DFT results

* ferroelectric LiNbO$_3$, +1.6% (10$\bar{1}$0) biaxial strain: PET-OMAD-S (machine-learned potential) volume per atom 10.8 Å3/atom; vs measured: unstrained LiNbO3 (R3c): volume = 10.63 Å³/atom (293 K, diffraction)
* IrCu in P4/mmm: GGA-PBEsol Debye temperature Θ$_D$ from the average sound velocity 319.2 K